{"formula": "rhombohedral tungsten(IV) sulfide", "case": "-2.25% isotropic strain within the (0001) plane", "xc": "PET-OMat-S+D3(BJ) (machine-learned potential)", "atomic volume [A^3/atom]": 17.0, "measured": "unstrained WS2 (R3m): volume 17.74 Å³/atom (diffraction)"}
{"formula": "Ag3Cu5O4", "sg": "Cm", "case": "+1.5% biaxial strain in the (001) plane", "xc": "CHGNet 0.3.0+D3(BJ) (machine-learned potential)", "atomic volume [A^3/atom]": 14.2}
{"formula": "In2Ga3AlSb6", "sg": "P3m1", "case": "+0.5% isotropic strain within the (0001) plane", "xc": "DFT (PBEsol)", "atomic volume [A^3/atom]": 30.8}
{"formula": "InAlPSb", "sg": "Pmm2", "case": "+2% biaxial strain in the (001) plane, other dimensions held", "xc": "DFT (PBE)", "lowest zone-center optical phonon frequency (negative if imaginary) [cm⁻¹]": 67.89}
{"formula": "manganese gallium nitride (Mn3GaN)", "sg": "Pm-3m", "xc": "DFT (LDA)", "mean density of states in a window of roughly ±0.2 eV centred on EF [states/eV per atom]": 0.673, "spin polarisation near the Fermi level [%]": -15.30, "highest spin moment of any atom [Bohr magnetons]": 0.889, "measured": "ordered moment 2.34 μB (cubic, for Mn, 4.2 K)"}
{"formula": "wurtzite gallium(III) antimonide", "case": "uniaxial strain ∥ [11-20]: -1.5%, transverse dimensions constant", "xc": "PW91", "remark": "doubtful: differences from other cells or methods may come from unequal k-meshes, smearings or other settings", "lowest zone-center optical phonon frequency (negative if imaginary) [cm⁻¹]": 41.70}
{"formula": "ordered Hf0.25Zr0.75S2", "sg": "P-43m", "xc": "DFT (PBE)", "atomic volume [A^3/atom]": 20.7}
{"formula": "BaCoAlF7", "sg": "C2/c", "xc": "DFT (r2SCAN)", "magnetic moment per atom [μB/atom]": 0.30}
{"formula": "Ge2SeCTe5", "sg": "P3m1", "xc": "DFT (PBE)", "remark": "doubtful", "mean density of states in a window of roughly ±0.2 eV centred on EF [states/eV per atom]": 0.197}
{"formula": "Si2GeO6", "sg": "C2", "case": "+0.75% isotropic strain within the (001) plane", "xc": "SevenNet-0 (machine-learned potential)", "atomic volume [A^3/atom]": 13.9}
{"formula": "gallium mononitride (GaN)", "sg": "P63/mmc", "xc": "DFT (LDA)", "total energy per atom referenced to the wurtzite (B4) structure [meV atom⁻¹]": 589.4}
{"formula": "Mn2Ni2N", "sg": "Cmmm", "case": "at 3 GPa", "xc": "DFT (PBE)", "length of lattice vector a [Å]": 6.041, "cell length b [Å]": 6.352, "unit-cell edge length c [Å]": 2.747, "ρ_calc [g/cm3]": 7.602, "mean nearest-neighbour distance [Å]": 1.924, "minimum first-shell coordination distance d_min of Ni [Å]": 1.922}
{"formula": "AgReO4", "sg": "I41/a", "xc": "DFT (r2SCAN)", "length of lattice vector a [Å]": 5.359, "unit-cell edge length c [Å]": 11.57, "ρ_calc [g/cm3]": 7.154, "mean nearest-neighbour distance [Å]": 1.875, "minimum first-shell coordination distance d_min of Ag [Å]": 2.499, "d_max from Ag to its first coordination shell [Å]": 2.609, "measured": "a = 5.35 Å (scheelite type), density 7.05 g/cm³ (298 K)"}
{"formula": "NiZn4", "sg": "Im-3m", "xc": "PET-OMat-S (machine-learned potential)", "atomic volume [A^3/atom]": 17.0}
{"formula": "ordered AlAs0.5Sb0.5", "sg": "P3m1", "case": "ε_[1-100] = +2%, uniaxial", "xc": "PET-OMAD-S+D3(BJ) (machine-learned potential)", "lowest zone-center optical phonon frequency (negative if imaginary) [cm⁻¹]": 39.20}
{"formula": "Ta2HfC3", "sg": "I4/mmm", "xc": "AM05", "mean density of states in a window of roughly ±0.2 eV centred on EF [states/eV per atom]": 0.281}
{"formula": "NbRu", "sg": "Cmmm", "xc": "DFT (PBE)", "mean density of states in a window of roughly ±0.2 eV centred on EF [states/eV per atom]": 1.269, "mean Fermi velocity ⟨vF⟩ [10⁵ m/s]": 4.326, "energy relative to the CsCl-type phase [meV atom⁻¹]": 96.67}
{"formula": "Li3Cl2F", "sg": "I4/mmm", "xc": "MS2", "me* [m₀]": 0.57}
{"formula": "Sc3In2N5", "sg": "Immm", "xc": "hybrid DFT (HSE06)", "calculated electronic band gap [eV]": 2.30}
{"formula": "GeSi5", "sg": "P2/m", "xc": "hybrid DFT (HSE06)", "calculated electronic band gap [eV]": 1.15}
{"formula": "Ga3PAs2", "sg": "P3m1", "case": "-0.75% isotropic strain within the (0001) plane", "xc": "GFN1-xTB (tight binding)", "lowest zone-center optical phonon frequency (negative if imaginary) [cm⁻¹]": 46.15}
{"formula": "Na2CuF4", "sg": "P21/c", "xc": "PBE+D3", "remark": "doubtful", "me* [m₀]": 4.43}
{"formula": "HfSi5C6", "sg": "P3m1", "xc": "HSE06@PBE", "calculated electronic band gap [eV]": 1.92}
{"formula": "ZnAl2SiO6", "sg": "P-6m2", "case": "external pressure of 3 GPa", "xc": "rigid-ion Morse (force field)", "remark": "doubtful: it relaxed to a cell whose proportions differ from the given one's by over 8%", "atomic volume [A^3/atom]": 9.4}
{"formula": "ordered Mg0.75Zn0.25O", "sg": "P3m1", "xc": "hybrid DFT (HSE06)", "calculated smallest direct gap [eV]": 3.733}
{"formula": "Ta5TiC6", "sg": "Cmmm", "case": "uniaxial strain ∥ [100]: +1.5%, transverse dimensions constant", "xc": "DFT (PBEsol)", "calculated electronic band gap [eV]": 0.00}
{"formula": "ordered VSi1.5Ge0.5", "sg": "Amm2", "xc": "PET-OMAD-S (machine-learned potential)", "B0 [GPa]": 167}
{"formula": "NbMoO5", "sg": "Amm2", "xc": "DFT (PBEsol)", "length of lattice vector a [Å]": 3.796, "cell length b [Å]": 3.833, "unit-cell edge length c [Å]": 12.86, "ρ_calc [g/cm3]": 4.771, "mean nearest-neighbour distance [Å]": 1.896, "minimum first-shell coordination distance d_min of O [Å]": 1.820}
{"formula": "Cu2SnHfO4", "sg": "Cm", "xc": "MACE-MPA-0 (machine-learned potential)", "remark": "doubtful: it includes the strain energy of another functional's geometry", "formation energy per atom [eV/atom]": -1.63}
{"formula": "stannite-type Cu2HgGeS4", "xc": "DFT (PBEsol)", "formation energy per atom [eV/atom]": -0.33}
{"formula": "ordered YIn0.5Ga0.5O3", "sg": "P-3m1", "xc": "mBJ", "me* [m₀]": 0.40}
{"formula": "germanium(II) sulfide (GeS)", "sg": "F-43m", "xc": "RPBE", "remark": "doubtful: it includes the strain energy of another functional's geometry", "energy relative to the rock-salt phase [meV atom⁻¹]": 207.1}